InAl2NAs2 (P3m1), +3% biaxial strain in the (0001) plane, other dimensions held / SCAN0 / calculated lowest direct bandgap: 0.899 eV / E(ε) − E(0): 22.07 meV atom⁻¹ / average in-plane stress (σ$_{xx}$ + σ$_{yy}$)/2 (tensile > 0): 6.080 GPa
Ga$_{2}$Al$_{2}$N$_{3}$P (P3m1, #156) / DFT-PBEsol / mean atomic volume: 13 Å³/atom
TaWVC$_{3}$ (R3, #146) / DFT (r2SCAN) (remark: doubtful) / bulk resistivity at room temperature: 64 μΩ cm
Au$_{2}$AgGa (I4/mmm, #139) / hybrid DFT (HSE06) (remark: without LO-TO splitting) / highest Γ-point phonon frequency: 153 cm^-1
MgSc$_{2}$Pt$_{2}$ (Immm, #71) / DFT-PBEsol / bulk modulus B: 120 GPa
NbRuP (F$\bar{4}$3m, #216) / hybrid DFT (HSE06) / calculated band gap E$_{g}$: 1.0 eV
IrCu$_{3}$ (P$\bar{6}$m2, #187) / hybrid DFT (HSE06) / average DOS within approximately ±0.2 eV of the Fermi level: 0.418 states/eV per atom
Ba2AlNbO6 (Fm-3m) / optPBE-vdW (remark: doubtful) / hole eff. mass (directional harmonic avg.): 1.262 m₀
SnZr$_{3}$STe$_{7}$ (P3m1, #156) / HISS+SOC / average DOS within approximately ±0.4 eV of the Fermi level: 0.146 states/eV per atom
WMnMoAl (F-43m) / PBEsol+DMFT / max. long-lived d moment (PM state): 1.952 Bohr magnetons / highest instantaneous on-site magnetic moment of the d electrons: 2.677 Bohr magnetons / effective mass enhancement: 2.958
Ru$_{4}$Cu$_{3}$NiP$_{4}$ (P$\bar{4}$3m, #215) / SevenNet-0 (machine-learned potential) (remark: without LO-TO splitting) / highest Γ-point phonon frequency: 352 cm^-1
Ta$_{2}$CrCo (Fm$\bar{3}$m, #225) / DFT (LDA) / net magnetic moment μ: 0.2 μ_B/atom
SrMgAu$_{2}$Si$_{2}$ (P$\bar{3}$m1, #164), at the lattice parameters of SrMgCu$_{2}$Si$_{2}$ / hybrid DFT (HSE06) / wavenumber of the lowest-lying optical phonon at the Brillouin zone centre (negative if imaginary): 73.32 cm^-1
α-As, -1% uniaxial strain parallel to [11$\bar{2}$0] / r2SCAN+D3(BJ) / average Poisson strain: 0.541 %
Pt$_{4}$Pd (R$\bar{3}$m, #166) / DFT-PBEsol / mean atomic volume: 15 Å³/atom
TlCl (Cmcm, #63) / HSE06@PBE / calculated band gap E$_{g}$: 2.9 eV [expt.: TlCl (Pm-3m): band gap = 3.2 eV (single crystal, luminescence excitation spectra)]
VIrCo (P6$_{3}$/mmc, #194), -1.5% (0001) biaxial strain / MACE-MPA-0 (machine-learned potential) / E(ε) − E(0): 9.911 meV atom⁻¹ / average in-plane stress (σ$_{xx}$ + σ$_{yy}$)/2 (tensile > 0): -8.699 GPa
RbKZnSn (P2$_{1}$/m, #11), +1.2% (001) biaxial strain / CHGNet 0.3.0+D3(BJ) (machine-learned potential) (remark: doubtful: it relaxed to a cell whose proportions differ from the given one's by over 8%) / mean atomic volume: 35 Å³/atom
HfVI$_{6}$ (C2/m, #12), +1.5% equibiaxial strain in (0001), other strain components zero / rVV10 / net magnetic moment μ: 0.0 μ_B/atom
LaGe$_{5}$ (Immm, #71), +2.25% (100) biaxial strain / PET-OMat-S (machine-learned potential) (remark: without LO-TO splitting) / highest Γ-point phonon frequency: 199 cm^-1
Zn$_{3}$Se$_{2}$Te (Imm2, #44) / Stillinger-Weber (force field) / bulk modulus B: 75 GPa
K2NbSbO6 (Fm-3m) / DFT-PBEsol / bulk modulus B: 179 GPa
HgZn$_{3}$S$_{2}$Te$_{2}$ (R3m, #160) / DFT-PBEsol / mean atomic volume: 25 Å³/atom
Ti$_{2}$Si$_{2}$TeSe (P4mm, #99) / DFT (r2SCAN) (remark: doubtful: it relaxed to a cell whose proportions differ from the given one's by over 8%) / elastic modulus C$_{33}$: 26.99 GPa / elastic modulus C$_{44}$: 27.83 GPa / Poisson's ratio (Hill): 0.174 / polycrystalline longitudinal sound velocity: 4.504 km s⁻¹ / transverse acoustic velocity v$_{T}$ in polycrystalline form: 2.830 km s⁻¹ / θ$_{D}$ from elastic constants: 347.5 K